Benchmark for Y2MgSe4 (Fd-3m)

Lattice constant a
- calculated, GGA-PBE: 11.67 Å
- calculated, GGA-PBEsol: 11.54 Å
- experiment: 11.571 Å (powder XRD)
- experiment: 11.57 Å (spinel)